DFT results

formula; symmetry; system; theory; atomic volume [A^3/atom]; lab value
N2TiZr; P4/mmm, no. 123; superlattice with a 1 + 1 repeat; PBE; 11.0; -
AlN2Sc; P-4m2, no. 115; (100)-plane biaxial strain: -0.75%; PBE; 12.5; -
NaInSe2; R-3m; -; PBE; 25.3; volume = 23.79 Å³/atom (diffraction)
HNa; Fm-3m, no. 225; -; r2SCAN; 13.8; volume = 14.53 Å³/atom (diffraction)
infinite-layer CaCuO2; -; (100)-plane biaxial strain: -1%; PBEsol; 11.3; -
AlRu; P2_13, no. 198; -; PBEsol; 13.7; AlRu (Pm-3m): volume = 13.39 Å³/atom (diffraction)
stumpflite (PtSb); -; -; PBEsol; 20.6; volume = 20.10 Å³/atom (diffraction)
OsS2; Pnnm, no. 58; -; PET-OMAD-S (machine-learned potential); 15.2; OsS2 (Pa-3): volume = 14.79 Å³/atom (diffraction)
Li5Zn2; R-3m; -; PW91; 15.7; -
rhombohedral GeTe; -; -; PBEsol; 26.2; GeTe (Fm-3m): volume = 26.81 Å³/atom (diffraction)
Li3Cu; Pm-3m; -; PBEsol; 14.7; -
wurtzite AlP; P63mc; -; PBEsol; 20.4; -